{"compound": "trigonal HfSe2Te2Zr", "space_group": "P3m1", "system": "superlattice with 1/1 periodicity", "method": "LDA", "remark": "doubtful: it includes the strain energy of another functional's geometry", "formation energy [eV/atom]": -1.08}
{"compound": "LiLuPdGe", "space_group": "F-43m", "method": "PBEsol", "Poisson's ratio (Hill average)": 0.307, "longitudinal speed of sound in a polycrystal [km/s]": 4.178, "transverse speed of sound in a polycrystal [km/s]": 2.203, "elastic Debye temperature [K]": 290.8}
{"compound": "tetragonal BaHMgSb", "space_group": "P4/nmm", "method": "GLLB-SC", "mean electron effective mass [m_e]": 0.45}
{"compound": "orthorhombic Co2Hf4NiPd", "space_group": "Pmm2", "system": "superlattice with 1/1 periodicity", "method": "PET-OMat-S (machine-learned potential)", "shear modulus (Hill average) [GPa]": 36.97, "Young's modulus (Hill average) [GPa]": 102.6, "Poisson's ratio (Hill average)": 0.388, "longitudinal speed of sound in a polycrystal [km/s]": 4.029, "transverse speed of sound in a polycrystal [km/s]": 1.725, "elastic Debye temperature [K]": 227.3}
{"compound": "LuScMn2Ru2Si4", "space_group": "C222", "method": "vdW-DF2", "net magnetic moment [μB/atom]": 0.54}
{"compound": "orthorhombic AgIn4LiSn2Sr2", "space_group": "Aem2", "system": "superlattice with 2/2 periodicity", "method": "PET-OMat-S (machine-learned potential)", "volume [Å³/atom]": 27.5}
{"compound": "PbSe2Sn", "system": "2D form", "method": "r2SCAN+rVV10", "remark": "doubtful", "electron affinity [eV]": 5.01}
{"compound": "tetragonal Co2NbTa2Ti2W", "space_group": "P-4m2", "system": "superlattice with 2/2 periodicity", "method": "r2SCAN+rVV10", "calculated band gap [eV]": 0.00}
{"compound": "trigonal S5Se2Sn2TeZr2", "space_group": "P3m1", "system": "superlattice with 2/2 periodicity", "method": "r2SCAN+D3(BJ)", "calculated band gap [eV]": 0.00}
{"compound": "cubic OTiY3", "space_group": "Pm-3m", "method": "LDA", "density of states within about 0.4 eV of the Fermi level [states/eV per atom]": 1.248}
{"compound": "rhombohedral C2Gd2Ir3Rh3", "space_group": "R-3m", "system": "superlattice with 1/1 periodicity", "method": "HSE06", "net magnetic moment [μB/atom]": 1.39}
{"compound": "WC-type CTa", "method": "MACE-MPA-0 (machine-learned potential)", "formation energy [eV/atom]": -0.27, "measured": "CTa (Fm-3m): formation enthalpy = -144.1 kJ/mol (298 K)"}
{"compound": "monoclinic Ge2N4OSSi2", "space_group": "Cm", "system": "superlattice with 1/1 periodicity", "method": "r2SCAN", "hole mass (harmonic mean over directions) [m_e]": 2.088}
{"compound": "trigonal ordered Al0.5Ga0.5N", "space_group": "P3m1", "system": "superlattice with 1/1 periodicity", "method": "PBEsol", "elastic Debye temperature [K]": 727.9}
{"compound": "AlSb", "space_group": "P42/mnm", "method": "LDA", "formation energy [eV/atom]": -0.08, "measured": "AlSb (F-43m): formation enthalpy = -50.4 kJ/mol"}
{"compound": "trigonal S4Se3TeZr4", "space_group": "P3m1", "method": "OFR2", "density of states within about 0.4 eV of the Fermi level [states/eV per atom]": 0.230}